First-principles data

wurtzite gallium mononitride (P63mc, hexagonal), +1% biaxial strain in the (10-10) plane by GFN1-xTB (tight binding) -> wavenumber of the lowest-lying optical phonon at the Brillouin zone centre (negative if imaginary) 97.64 cm⁻¹
SbAlO3 (R3m, rhombohedral) by AFQMC -> energy of cohesion 5.219 eV/atom
AuSrGe3 (I4mm, tetragonal) by optB88-vdW -> cell volume per atom 23 Å³ per atom
SrPbF6 (strontium hexafluoroplumbate(IV)) (R-3m, rhombohedral) by DFT (r2SCAN) -> cell volume per atom 14 Å³ per atom [experiment: SrPbF6 (P42/mmc): volume 15.20 Å³/atom (diffraction)]
NiBaGe (P4/nmm, tetragonal) by MACE-MPA-0 (machine-learned potential) -> elastic stiffness constant C44 9.50 GPa, ν_VRH 0.245, longitudinal sound speed in the polycrystalline material 2.805 km/s, polycrystalline transverse sound velocity 1.630 km/s, Debye temperature from elastic constants 176.3 K
AlGaSb2 (R3m, rhombohedral) by SCAN+rVV10 -> cell volume per atom 29 Å³ per atom
AlInGa2N2As2 (Pm), +4.5% biaxial strain in the (001) plane by DFT (r2SCAN) -> total energy per atom referenced to zero strain 43.97 meV per atom, average in-plane stress (σxx + σyy)/2 (tensile > 0) 8.629 GPa
AsO2 (arsenic dioxide) (Im-3m, cubic) by HSE06+D3(BJ) -> cell volume per atom 10 Å³ per atom [experiment: AsO2 (Pnma): volume 13.63 Å³/atom (diffraction)]